Simulation summary

HSE06@PBE predicts that SnGeO$_{4}$ (No. 65) has a calculated bandgap of 2.38 eV. Measurements on bulk ZrSi2 (Cmcm) find a band gap of 0 eV (metallic, no gap). AM05 predicts that the (001) surface of ZrSi2 (Cmcm) (9.2 Å film) has a calculated bandgap of 0.00 eV. Measurements on bulk ZnS0.5Te0.5 (alloy) find a band gap of 2.36 eV. HSE06@PBE predicts that the (11-20) Zn$_{2}$STe surface (No. 160) (6.1 Å thick) has a calculated bandgap of 2.58 eV. MS2 predicts that Zn$_{3}$Cd$_{2}$HgS$_{6}$ (No. 6) has a calculated bandgap of 1.35 eV. PBEsol gives the (110) VCoSi surface (No. 216) (11.5 Å thick) a calculated bandgap of 0.00 eV. Experimentally, Mo0.5W0.5Se2 (monolayer, P63/mmc) has an optical gap of 1.57 eV (monolayer, 300 K, photoluminescence). PBE0@PBE predicts that an ultrathin sheet of WMoSe$_{4}$ (No. 12) (N = 2 layers) has a calculated bandgap of 2.35 eV. LDA gives MoW$_{2}$S$_{6}$ (No. 8) a calculated bandgap of 0.92 eV. r²SCAN gives In$_{3}$PSbAs (No. 25) (remark: doubtful: the gap is so narrow that the bands may be crossed or inverted) a calculated bandgap of 0.08 eV. mBJ gives Pb4TeSe3 (Pm-3m) a calculated bandgap of 0.62 eV. In the lab, KTaO3 (Pm-3m) shows a band gap of 3.6 eV (powder, diffuse reflectance absorption spectroscopy). PBE predicts that KTaO$_{3}$ (No. 99) has a calculated bandgap of 2.02 eV. SCAN gives an ultrathin sheet of InS a calculated bandgap of 2.29 eV. PBEsol+D3(BJ) gives the (010) Cd$_{2}$SSe surface (No. 26) (21.9 Å thick) a calculated bandgap of 1.08 eV. PBE gives GaAl4As5 (Imm2) a calculated bandgap of 1.45 eV. PBEsol+D3(BJ) predicts that the (11-20) RbAsF$_{6}$ surface (No. 148) (11.4 Å thick) has a calculated bandgap of 5.54 eV. As measured, ZnS2 (Pa-3) has a band gap of 2.7 eV. PW91 gives pyrite-type ZnS$_{2}$ a calculated bandgap of 1.45 eV. When bulk ZrS2 (1T, P-3m1) is measured, the band gap is 1.68 eV. r²SCAN gives the (001) ZrS$_{2}$ surface (No. 14) (12.4 Å thick) a calculated bandgap of 1.31 eV.